Calculated properties

We ran r²SCAN on Al<sub>2</sub>NbNi (I-4m2, tetragonal) (+3% (001) biaxial strain) and found that its volume is 14.9 Å³ per atom.
When AlCd<sub>2</sub> (I4/mmm, tetragonal) is calculated with PET-OMat-S (machine-learned potential), the volume is 21.2 Å³ per atom.
When O<sub>5</sub>SbTa (I4mm, tetragonal) (at p = 4 GPa) is calculated with r²SCAN, the volume is 17.9 Å³ per atom.
Experimentally, ScIr2 (Fd-3m) has a volume of 16.53 Å³/atom (diffraction). We ran GGA-PBEsol on C15 ScIr2 (Fd-3m) and found that its volume is 16.3 Å³ per atom.